Simulation summary

DFT-HSE06 predicts that KLaTe₄ (P4/nbm, tetragonal) has a calculated direct gap Eg^dir of 1.85 eV.
DFT-HSE06 predicts that Bi2Ge5Te8 (P-3m1) has a calculated direct gap Eg^dir of 0.78 eV.
DFT-PBE gives K₃Eu₂TaO₆ (C2/m, monoclinic) a calculated direct gap Eg^dir of 0.09 eV.
DFT-r2SCAN gives VBO4 (I-4) a calculated direct gap Eg^dir of 3.31 eV.
DFT-HSE06 gives ZrIBr (R3m, rhombohedral) a calculated direct gap Eg^dir of 1.75 eV.
DFT-HSE06 predicts that ClF₃ (P1, triclinic) has a calculated direct gap Eg^dir of 4.88 eV.
DFT-HSE06 gives Lu2SbO3Br3 (C2/m) a calculated direct gap Eg^dir of 3.86 eV.
DFT-r2SCAN gives LiMnSnS₄ (P4₁22, tetragonal) a calculated direct gap Eg^dir of 0.29 eV.
DFT-PBE predicts that NaAlSn₂ (P2₁2₁2₁, orthorhombic) has a calculated direct gap Eg^dir of 0.64 eV.
DFT-HSE06 gives Cs₂C₇N₁₀ (P1, triclinic) a calculated direct gap Eg^dir of 3.40 eV.
DFT-HSE06 predicts that Li₂TiWO₆ (R3, rhombohedral) has a calculated direct gap Eg^dir of 4.53 eV.
DFT-HSE06 gives KSnBi (P6₃mc, hexagonal) a calculated direct gap Eg^dir of 0.22 eV.
DFT-r2SCAN predicts that PbMgF₆ (R3̄, rhombohedral) has a calculated direct gap Eg^dir of 4.07 eV.
DFT-HSE06 gives Bi2O2S (Pnnm) a calculated direct gap Eg^dir of 2.04 eV and a calculated band gap in the presence of spin-orbit coupling of 1.26 eV.
DFT-HSE06 predicts that RbSbSe₂ (C2/c, monoclinic) has a calculated direct gap Eg^dir of 2.11 eV.
DFT-r2SCAN predicts that YCu3Al4O12 (Im-3) has a calculated direct gap Eg^dir of 1.57 eV.
DFT-HSE06 gives RbAg₂AsS₄ (I4̄2m, tetragonal) a calculated direct gap Eg^dir of 2.25 eV.
DFT-HSE06 gives BeZrN₂ (I4̄2d, tetragonal) a calculated direct gap Eg^dir of 3.00 eV.
DFT-HSE06 predicts that SnAsPS (Pmn21) has a calculated direct gap Eg^dir of 0.97 eV.
DFT-r2SCAN gives hexagonal Y₂O₂S (P3̄m1, trigonal) a calculated direct gap Eg^dir of 3.77 eV.
r2SCAN+rVV10 gives Tm₂Ge(TeO₆)(TeO₃)₂ (P3, trigonal) (remark: 4f levels left out) a calculated direct gap Eg^dir of 2.79 eV.
DFT-HSE06 gives high quartz (SiO₂) a calculated direct gap Eg^dir of 7.70 eV. In experiments on SiO2 (P42/mnm), the optical gap is 8.75 eV (single crystal, 290 K, optical absorption threshold).
DFT-HSE06 gives CdSeO₃ (P2₁3, cubic) a calculated direct gap Eg^dir of 4.63 eV.
DFT-r2SCAN gives Te₄O₁₁F₂ (C2/c, monoclinic) a calculated direct gap Eg^dir of 1.40 eV.
HSEsol predicts that KSr₃GeCl₃ (Pm3̄m, cubic) has a calculated direct gap Eg^dir of 0.49 eV, a crystallographic density Dx of 3.35 g/cm³ and an energy above the lowest-energy combination of other phases of 12 meV per atom.
DFT-HSE06 predicts that CaAl2Si2-type BaMg₂As₂ has a calculated direct gap Eg^dir of 2.16 eV.
DFT-HSE06 predicts that RbBr3 (I4/mcm) has a calculated direct gap Eg^dir of 2.98 eV.
HSEsol gives AgI (Cm) a calculated direct gap Eg^dir of 1.38 eV, a crystallographic density Dx of 5.84 g/cm³ and an energy above the lowest-energy combination of other phases of 28 meV per atom. When AgI (iodyrite, P63mc) is measured, the density is 5.68 g/cm³. When AgI (wurtzite, P63mc) is measured, the band gap is 2.8 eV (300 K).
r2SCAN+rVV10 gives rocksalt MnO (Fm3̄m, cubic) a calculated direct gap Eg^dir of 2.33 eV.
DFT-HSE06 predicts that CuScS2 (P3m1) has a calculated direct gap Eg^dir of 2.69 eV. As measured, it has a smallest direct gap of 2.3 eV (optical absorption).
DFT-HSE06 predicts that Na2BaCu2As2 (Pm) has a calculated direct gap Eg^dir of 1.25 eV.
DFT-HSE06 predicts that Al2O2BrCl (Pm) has a calculated direct gap Eg^dir of 4.76 eV.